According to OFR2, CdHgSBr [Cmmm] has a volume of 26.7 Å³ per atom.
At the PBE+D3 level, AuBe5-type ZrNi5 [F-43m] shows a longitudinal speed of sound of 6.08 km/s, a transverse speed of sound of 3.33 km/s and a Debye temperature of 480 K. In the lab, ZrNi5 (F-43m) shows a Debye temperature of 485 K (AuBe5 type).
At the r²SCAN level, TiFe [Pm-3m] shows an elastic constant C33 of 426 GPa, an elastic constant C44 of 93.1 GPa and an elastic constant C66 of 93.1 GPa. Experimentally, it has a C44 of 74.9 GPa (B2 (CsCl type), ultrasonic resonance and velocity).
According to AFQMC, SnF4 [I4/mmm] (on the r2SCAN+rVV10 structure) has a cohesive energy of 3.93 eV per atom. When SnF4 (I4/mmm) is measured, the cohesive energy is 3.69 eV per atom (heats of formation).
According to BEEF-vdW, L12 Pt3Sc [Pm-3m] has a formation energy of -1.03 eV per atom. Measurements on Pt3Sc (Pm-3m) find a formation enthalpy of -380 kJ/mol.
At the r²SCAN level, Ga4Mn [Im-3m] (remark: in its own antiferromagnetic order) shows a magnetic moment of 0.00 μB per atom.
At the rVV10 level, sylvanite AuAgTe4 (remark: the same as without the splitting, since it is a metal in rVV10) shows a highest phonon at Γ with LO-TO splitting of 155 cm⁻¹.
According to DD-r2SCANH with spin-orbit coupling, antifluorite K2Se [Fm-3m] (on the r2SCAN+rVV10 structure) has a calculated band gap of 4.22 eV.
At the PBE level, SnCd2O4 [Pbam] shows a calculated least direct gap of 0.43 eV.
According to HSEsol, Cs2AgBiBr6 [Fm-3m] has a formation energy of -1.24 eV per atom.
At the SCAN level, H4B2O4 [P21/c] shows a volume of 8.8 Å³ per atom. When H4B2O4 (P21/c) is measured, the volume is 8.98 Å³/atom (273 K, diffraction).
At the r2SCAN+D4 level, thortveitite-type Mn2P2O7 [C2/m] shows a calculated least direct gap of 3.56 eV.
At the r2SCANh level, KNb3O8 [Cmcm] shows a formation energy of -2.86 eV per atom.
At the B3LYP level, Cu3MgO6H6Cl2 [P-3m1] shows a magnetic moment of 0.17 μB per atom.
At the revTPSS level, rock-salt LaS [Fm-3m] (remark: the same as without the splitting, since it is a metal in revTPSS) shows a highest phonon at Γ with LO-TO splitting of 266 cm⁻¹.
According to revPBE+D3, GaLiSe2 [Pna21] has a formation energy of -0.90 eV per atom.
At the r2SCAN+D4 level, Pd2EuSi2 [I4/mmm] shows a volume of 17.6 Å³ per atom.
At the revTPSS level, PbTl4Te3 [I4/mcm] shows a formation energy of -0.32 eV per atom.
At the LDA level, tetragonal InTlSe2 [I4/mcm] shows a volume of 26.0 Å³ per atom. As measured, it has a volume of 27.77 Å³/atom (diffraction).
According to LDA, paraelectric SbSI [Pnma] has a volume of 27.6 Å³ per atom. As measured, SbSI (Pnma) has a volume of 29.73 Å³/atom (diffraction).
At the vdW-DF-cx level, NaNO2 [Imm2] shows an elastic constant C33 of 60.4 GPa, an elastic constant C44 of 12.9 GPa and an elastic constant C66 of 8.7 GPa.
According to HSE06, hexagonal Na3Sb [P63/mmc] has a volume of 29.3 Å³ per atom. As measured, it has a volume of 29.48 Å³/atom (diffraction).
According to PBE, columbite Nb2CoO6 has a formation energy of -2.22 eV per atom.
According to r2SCAN+D4, wurtzite ZnS [P63mc] has a static dielectric constant of 8.3. Measurements on ZnS (F-43m) find a static permittivity of 8.9 (300 K, oscillator fit to infrared reflectivity).
At the PBE+D3 level, β-HfB2O5 shows a lattice constant a of 4.400 Å, a lattice constant b of 6.933 Å, a lattice constant c of 8.994 Å and a cell angle β of 90.76 degrees. As measured, HfB2O5 (P21/c) has a = 4.385, b = 6.906, c = 8.976 Å (X-ray diffraction, on the paper's own axes).
At the TASK level, InSmBa2Te5 [Cmc21] (on the r2SCAN+rVV10 structure) (remark: 4f levels left out) shows a calculated band gap of 1.46 eV.
According to revPBE, AlB2-type ZrB2 has an isotropic shear modulus of 225 GPa, an isotropic Young's modulus of 511 GPa, an isotropic Poisson's ratio of 0.134, an elastic constant C11 of 549 GPa, an elastic constant C12 of 55.3 GPa and an elastic constant C13 of 117 GPa. Experimentally, it has a shear modulus of 220 GPa (ceramic), a Young's modulus of 490 GPa, a Poisson's ratio of 0.11 (polycrystal), a C11 of 567.8 GPa (single crystal, 300 K), a C12 of 56.9 GPa (single crystal, 300 K) and a C13 of 120.5 GPa (single crystal, 300 K).
According to vdW-DF-cx, D023 Al3Zr [I4/mmm] has a volume of 17.2 Å³ per atom. Measurements on it find a volume of 17.26 Å³/atom (diffraction).
According to BEEF-vdW, Ti3Na2O7 [P21/m] has a calculated least direct gap of 3.06 eV. Measurements on it find an optical gap of 3.7 eV (pristine, undoped, UV-vis diffuse reflectance).
At the G0W0@r2SCAN with spin-orbit coupling level, inverse spinel Fe2NiO4 [Imma] (on the r2SCAN+U structure) shows a calculated band gap of 1.88 eV.
According to r2SCAN+rVV10, α-Bi2O5Se has a formation energy of -1.26 eV per atom. In experiments on it, the formation enthalpy is -1.2431 eV/atom (298.15 K, determinations scatter widely, none recommended, calorimetry).
At the PBE level, gamma′-AlNi3 shows a magnetic moment of 0.19 μB per atom. In experiments on it, the saturation moment per atom is 0.0563 μB (magnetization measurement).